Calculated properties

formula, space group, case, method, result, experimental value
dilithium peroxide, "P4_2/mnm, #136", at a pressure of 6 GPa, RS-DDH, calculated band gap 7.75 eV, "LiO (P63/mmc) at ambient pressure: optical gap 3.0 eV (powder, 295 K, UV/Vis diffuse reflectance)"
ScZr3Al2, P-4m2, on the lattice of ScZr3Sn2, HSE06 hybrid DFT, calculated band gap 0.00 eV, -
Ti4Mo3Ir, "Pmmm, #47", -, BEEF-vdW, density of states within about 0.2 eV of the Fermi level 1.154 states/eV per atom, -
Ag2MgGeSe2Te2, "C2, #5", -, HISS, volume 28.7 Å³ per atom, -
ordered Si0.5Ge0.5, "P3m1, #156", (0001) plane strained biaxially by +4.5%, DFT (PBEsol), lowest optical phonon at the zone centre (negative if imaginary) 55.87 cm⁻¹, -
CaGe, "Cmcm, #63", (001) plane strained biaxially by +3%, r2SCAN-L, "density of states within about 0.2 eV of the Fermi level 0.413 states/eV per atom; energy relative to the unstrained cell 12.93 meV/atom; mean in-plane stress, positive in tension 3.034 GPa", -
Sr2Y2NaAgSe6, "Amm2, #38", -, r2SCAN+SOC, calculated smallest direct gap 2.056 eV, -
PbHgSeTe, "Cm, #8", -, r2SCAN meta-GGA, shear modulus (Hill average) 8.93 GPa; Young's modulus (Hill average) 24.57 GPa; highest zone-centre vibration of the computed cell 184.6 cm⁻¹; Poisson's ratio (Hill average) 0.376; longitudinal speed of sound in a polycrystal 2.421 km/s; transverse speed of sound in a polycrystal 1.080 km/s, -